Calculated properties

Ta2SiC (space group P4/mmm) | PBEsol | volume: 13.8 Å³ per atom
CsCl-type HfRu | CHGNet 0.3.0 (machine-learned potential) | volume: 17.1 Å³ per atom; vs observed: volume = 16.90 Å³/atom (diffraction)
α-Si₃N₄ (space group P31c), -1.5% biaxial strain in the (11-20) plane | GFN1-xTB (tight binding) | volume: 11.2 Å³ per atom; vs observed: unstrained Si3N4 (P31c): volume = 10.49 Å³/atom (diffraction)
La₂TaNbN₄ (space group P-6m2) | PBE | volume: 13.5 Å³ per atom